Computed values

r2SCAN predicts that Sr-åkermanite (MgSr2Si2O7) has a ΔHf of -3.3 eV per atom. In experiments on it, the formation enthalpy is -921.74 kcal/mol (298 K). r2SCAN, against HSE06's band edges predicts that a manganese dopant on a germanium site (Mn_Ge) in perovskite ZnGeO3 (No. 62) has a defect donor level below the conduction band edge of 3.12 eV, an acceptor level above the VBM of 3.11 eV and a deepest defect energy level (above the VBM or below the CBM, whichever is closer) of 0.85 eV. HSE06 gives HgAg2SiO4 (No. 42) a theoretical bandgap energy of 1.1 eV. r2SCAN gives Pd3Mn2 (No. 139) a minimum site-exchange energy of two unlike atoms of 0.57 eV. r2SCAN+rVV10 predicts that a neutral vacancy on the cadmium sublattice (V_Cd) in CdLaCsTe3 (No. 63) (Cd-rich growth conditions) has a defect formation energy of 2.5 eV. r2SCAN predicts that Hg2MoO6Se (No. 57) has an average volume per atom of 16 A^3/atom. B3LYP gives AlSi28C3 (No. 217) a density ρ of 2.38 g cm⁻³ and a ΔE vs. competing phases of 222 meV per atom. r2SCAN+rVV10 predicts that CdHg2Se3 (No. 44) has a ΔHf of -0.4 eV per atom. r2SCAN+rVV10 predicts that Tl2Ge2Se5 (No. 15) has a lowest hole effective mass in any crystal direction of 0.89 mₑ, an effective hole mass mh* along the direction of largest mass of 1.99 mₑ, an abs(Ev↑ − Ev↓) of 0.00 eV and an energy separation between the highest and second-highest valence bands at the VBM k-point of 0.17 eV. r2SCANh gives Sr16AlGe7O32 (P1) a theoretical bandgap energy of 1.9 eV. r2SCAN+rVV10 predicts that P4S3I2 (P-1) has an average volume per atom of 29 A^3/atom. Experiment gives it a volume of 29.18 Å³/atom (diffraction). r2SCAN gives WLa2N3 (No. 12) a shear modulus G of 85 GPa and a Young's modulus of 219 GPa. r2SCAN+rVV10 gives SnK2Se3 (No. 2) a density ρ of 3.69 g cm⁻³, a ΔE vs. competing phases of 8 meV per atom and an E_coh per atom of 3.28 eV per atom. In experiments on it, the density is 3.53 g/cm³ (triclinic, single crystal, calculated from X-ray cell). r2SCAN gives FeBiBa4O8 (No. 65) a density ρ of 6.81 g cm⁻³, a ΔE vs. competing phases of -5 meV per atom and an E_coh per atom of 5.04 eV per atom. r2SCAN+D4 predicts that AuGeSe (Pbcn) has a B0 of 50 GPa. HSEsol predicts that Ba15SrSn8Te24 (P1) has a ΔHf of -1.4 eV per atom.